First-principles data

monoclinic HfMo<sub>2</sub>N<sub>3</sub> (space group C2/m), C2/m ordering, 50% unlike pairs | r2SCAN | volume per atom 11 A^3/atom
orthorhombic LiC (space group Immm) | MACE-MPA-0 (machine-learned potential) | volume per atom 12 A^3/atom [measured: volume = 11.99 Å³/atom (diffraction)]
orthorhombic La<sub>2</sub>Ti<sub>2</sub>O<sub>7</sub> (space group Cmc2<sub>1</sub>), -1.5% isotropic strain within the (010) plane | SevenNet-l3i5+D3(BJ) (machine-learned potential) | volume per atom 12 A^3/atom [measured: unstrained La2Ti2O7 (P21): volume = 12.65 Å³/atom (diffraction)]
zinc-blende AlP | PET-OMAD-S (machine-learned potential) | volume per atom 20 A^3/atom
rhombohedral MoSTe (space group R3m), -0.8% isotropic strain within the (0001) plane | rev-vdW-DF2 | volume per atom 21 A^3/atom
trigonal Rb<sub>2</sub>PtC<sub>2</sub> (space group P-3m1) | r2SCAN | volume per atom 26 A^3/atom [measured: volume = 26.08 Å³/atom (diffraction)]
hexagonal Cu<sub>2</sub>OSe (space group P-6m2), P = 6 GPa | MACE-MPA-0 (machine-learned potential) | volume per atom 15 A^3/atom
rhombohedral PdAu (space group R-3m), +2.4% isotropic strain within the (10-10) plane | PET-MAD-S 1.6 (machine-learned potential) | volume per atom 17 A^3/atom
Bi2Sb4Te9 (space group P-3m1), -1.5% biaxial strain in the (0001) plane | r2SCAN+D3(BJ) | volume per atom 33 A^3/atom
orthorhombic Nb<sub>3</sub>WO<sub>8</sub> (space group Cmmm) | r2SCAN | volume per atom 12 A^3/atom
TiSn2S3Se3 (space group P3m1), -2.4% biaxial strain in the (0001) plane | rev-vdW-DF2 | volume per atom 23 A^3/atom
triclinic Sr<sub>2</sub>La<sub>2</sub>V<sub>4</sub>O<sub>11</sub> (space group P1) | PBE+U | volume per atom 13 A^3/atom
orthorhombic NbW (space group Cmmm) | PBE | volume per atom 17 A^3/atom
orthorhombic InSe (space group Pnnm) | LDA | volume per atom 25 A^3/atom
Ga4B3P7 (space group Cm), -1.5% uniaxial strain along [001] | PBE | volume per atom 16 A^3/atom
orthorhombic RuCoNi<sub>3</sub>Al<sub>5</sub> (space group Amm2), [010] axis strained uniaxially by +3% | PET-OMat-S (machine-learned potential) | volume per atom 12 A^3/atom
monoclinic GaAlSe<sub>3</sub> (space group Cm) | SevenNet-0+D3(BJ) (machine-learned potential) | volume per atom 22 A^3/atom
trigonal ordered Hg<sub>0.5</sub>Zn<sub>0.5</sub>Se (space group P3m1), +1.6% isotropic strain within the (10-10) plane | LDA | volume per atom 25 A^3/atom
hexagonal SnMoSe<sub>4</sub> (space group P-6m2) | rev-vdW-DF2 | volume per atom 23 A^3/atom
TaNb2WC2 (space group P3m1), P3m1 order with 20% unlike pairs | PET-OMAD-S (machine-learned potential) | volume per atom 13 A^3/atom
FeB-type LaSi | r2SCAN | volume per atom 26 A^3/atom [measured: volume = 25.16 Å³/atom (diffraction)]
tetragonal ScBa<sub>2</sub>NbO<sub>6</sub> (space group P4/mmm), -0.8% isotropic strain within the (001) plane | r2SCAN | volume per atom 14 A^3/atom
Zr3MoN2 (space group Imm2) | MACE-MPA-0 (machine-learned potential) | volume per atom 15 A^3/atom
orthorhombic Sn<sub>2</sub>RuTaO<sub>6</sub> (space group Pmm2) | MACE-MPA-0 (machine-learned potential) | volume per atom 14 A^3/atom